DFT results

compound & space group & case & theory & remark & result & measured \\
\hline
trigonal W2S3Te & P3m1 & ordered P3m1 structure with 20% unlike-atom pairs & PBE+D3(BJ) & - & a-axis length 3.231 angstrom; length of lattice vector c 12.51 angstrom; ρ 8.685 g/cm3; mean NN distance 2.465 angstrom & - \\
tetragonal Tl2Co3CrSe4 & P-4m2 & - & rev-vdW-DF2 & doubtful & a-axis length 3.854 angstrom; length of lattice vector c 13.62 angstrom; ρ 7.825 g/cm3; mean NN distance 2.548 angstrom; minimum distance from Se to its nearest neighbors 2.341 angstrom; longest center-to-vertex distance in the Se coordination polyhedron 2.391 angstrom & - \\
Ta2NbCN2 & Imm2 & -1% biaxial strain in the (001) plane & DFT-PBE & - & a-axis length 5.812 angstrom; b 9.139 angstrom; length of lattice vector c 5.262 angstrom; ρ 11.76 g/cm3; mean NN distance 2.093 angstrom; minimum distance from C to its nearest neighbors 2.088 angstrom & - \\
orthorhombic Sn2Si2CGe3 & Amm2 & uniaxial strain ε = +0.5% along [010] & DFT-PBEsol & - & a-axis length 3.935 angstrom; b 7.784 angstrom; length of lattice vector c 11.14 angstrom; ρ 5.095 g/cm3; mean NN distance 2.260 angstrom; minimum distance from Sn to its nearest neighbors 2.366 angstrom & - \\
Zn2NCl & R3m & - & PBE+D3(BJ) & - & a-axis length 3.443 angstrom; length of lattice vector c 19.29 angstrom; ρ 4.534 g/cm3; mean NN distance 2.049 angstrom; minimum distance from Cl to its nearest neighbors 2.431 angstrom; longest center-to-vertex distance in the Cl coordination polyhedron 2.431 angstrom & - \\
trigonal MoW2O9 & P-3m1 & - & DFT-r2SCAN & - & a-axis length 5.379 angstrom; length of lattice vector c 6.586 angstrom; ρ 6.115 g/cm3; mean NN distance 1.899 angstrom; minimum distance from Mo to its nearest neighbors 1.896 angstrom; longest center-to-vertex distance in the Mo coordination polyhedron 1.896 angstrom & - \\
rhombohedral Ga7Te10 & R32 & - & DFT-r2SCAN & - & a-axis length 14.58 angstrom; length of lattice vector c 18.03 angstrom; ρ 5.294 g/cm3; mean NN distance 2.606 angstrom; minimum distance from Te to its nearest neighbors 2.562 angstrom; longest center-to-vertex distance in the Te coordination polyhedron 2.686 angstrom & a = 14.323, c = 17.855 Å (diffraction) \\
monoclinic Al2GaInSb4 & Cm & uniaxial strain ε = -1% along [001] & DFT-PBEsol & - & a-axis length 14.61 angstrom; b 4.421 angstrom; length of lattice vector c 7.558 angstrom; ρ 5.013 g/cm3; mean NN distance 2.663 angstrom; minimum distance from In to its nearest neighbors 2.776 angstrom & - \\
cubic AlPt3 & Pm-3m & - & DFT-PBEsol & - & a-axis length 3.870 angstrom; ρ 17.54 g/cm3; mean NN distance 2.736 angstrom & a = 3.877 Å (L1_2); AlPt3 (phase not stated): density = 17.453 g/cm³ (X-ray) \\
SbFeSe3 & R3 & - & DFT-PBEsol & - & a-axis length 6.732 angstrom; length of lattice vector c 16.87 angstrom; ρ 6.238 g/cm3; mean NN distance 2.481 angstrom; minimum distance from Se to its nearest neighbors 2.408 angstrom; longest center-to-vertex distance in the Se coordination polyhedron 2.850 angstrom & - \\
Ti4C3N & R-3m & - & DFT-PBE & - & a-axis length 3.051 angstrom; length of lattice vector c 29.87 angstrom; ρ 4.995 g/cm3; mean NN distance 2.140 angstrom & - \\
hexagonal GaNi4Tb & P6/mmm & - & DFT-PBE & - & a-axis length 8.595 angstrom; length of lattice vector c 4.012 angstrom & - \\
monoclinic GeSi2O6 & C2 & - & DFT-PBEsol & - & a-axis length 8.659 angstrom; b 4.923 angstrom; length of lattice vector c 5.506 angstrom; ρ 3.181 g/cm3; mean NN distance 1.639 angstrom; lattice parameter β (conventional cell) 90.64 deg & - \\
monoclinic ZnSnCd2O4 & Pm & -1.2% (001) biaxial strain & r2SCAN+D3(BJ) & - & a-axis length 5.742 angstrom; b 3.379 angstrom; length of lattice vector c 6.011 angstrom; ρ 6.743 g/cm3; mean NN distance 2.043 angstrom; minimum distance from Zn to its nearest neighbors 1.923 angstrom & - \\
hexagonal Cu3Co5 & P-6m2 & +1.2% (0001) biaxial strain & DFT-PBE & - & a-axis length 2.545 angstrom; length of lattice vector c 16.45 angstrom; ρ 8.733 g/cm3; mean NN distance 2.496 angstrom; minimum distance from Cu to its nearest neighbors 2.545 angstrom; longest center-to-vertex distance in the Cu coordination polyhedron 2.585 angstrom & - \\
C15 yttrium dialuminide & - & - & DFT-PBE & - & a-axis length 7.874 angstrom; ρ 3.888 g/cm3; mean NN distance 2.944 angstrom & a = 7.857 Å, density = 3.933 g/cm³ (X-ray density) \\
monoclinic MnCdO2 & C2/m & uniaxial strain ε = +0.8% along [100] & DFT-PBE & - & a-axis length 5.706 angstrom; b 3.220 angstrom; length of lattice vector c 5.754 angstrom; ρ 6.683 g/cm3; mean NN distance 2.241 angstrom; minimum distance from Cd to its nearest neighbors 2.402 angstrom & - \\
tetragonal MoWRe2O12 & P4mm & - & DFT-PBEsol & - & a-axis length 5.347 angstrom; length of lattice vector c 7.569 angstrom; ρ 6.477 g/cm3 & - \\
shandite Pb2Ni3S2 & - & -1% (0001) biaxial strain & DFT-r2SCAN & - & a-axis length 5.575 angstrom; length of lattice vector c 13.73 angstrom; ρ 8.823 g/cm3; mean NN distance 2.347 angstrom; minimum distance from S to its nearest neighbors 2.168 angstrom; longest center-to-vertex distance in the S coordination polyhedron 2.168 angstrom & unstrained Pb2Ni3S2 (R-3m): a = 5.576, c = 13.658 Å (diffraction); unstrained Pb2Ni3S2 (shandite, R-3m): density = 8.86 g/cm³ (calculated from lattice constants, X-ray) \\
tetragonal Pd3Co2Si10 & I4/mmm & - & DFT-PBEsol & - & a-axis length 3.820 angstrom; length of lattice vector c 29.44 angstrom; ρ 5.550 g/cm3; mean NN distance 2.379 angstrom; minimum distance from Co to its nearest neighbors 2.287 angstrom; longest center-to-vertex distance in the Co coordination polyhedron 2.337 angstrom & - \\
rhombohedral MoNbS4 & R3m & uniaxial strain ε = +0.8% along [1-100] & PBE+D3(BJ) & - & a-axis length 3.245 angstrom; length of lattice vector c 35.19 angstrom; ρ 4.949 g/cm3; mean NN distance 2.431 angstrom; minimum distance from S to its nearest neighbors 2.412 angstrom; longest center-to-vertex distance in the S coordination polyhedron 2.456 angstrom & - \\
monoclinic GaTlMg10 & C2 & -4.5% (001) biaxial strain & DFT-PBE & - & a-axis length 10.32 angstrom; b 5.263 angstrom; length of lattice vector c 10.06 angstrom; ρ 3.283 g/cm3; mean NN distance 2.997 angstrom; minimum distance from Ga to its nearest neighbors 2.966 angstrom & - \\
fcc gold & - & - & DFT-PBE & - & a-axis length 4.155 angstrom; ρ 18.24 g/cm3; mean NN distance 2.938 angstrom; minimum distance from Au to its nearest neighbors 2.938 angstrom; longest center-to-vertex distance in the Au coordination polyhedron 2.938 angstrom & a = 4.08 Å (fcc), density = 19.32 g/cm³ (fcc, 273 K) \\
orthorhombic Ni7Co2Fe2Mn & Pmmm & - & DFT-PBE & - & a-axis length 3.531 angstrom; b 3.591 angstrom; length of lattice vector c 10.59 angstrom; ρ 8.603 g/cm3; mean NN distance 2.479 angstrom & - \\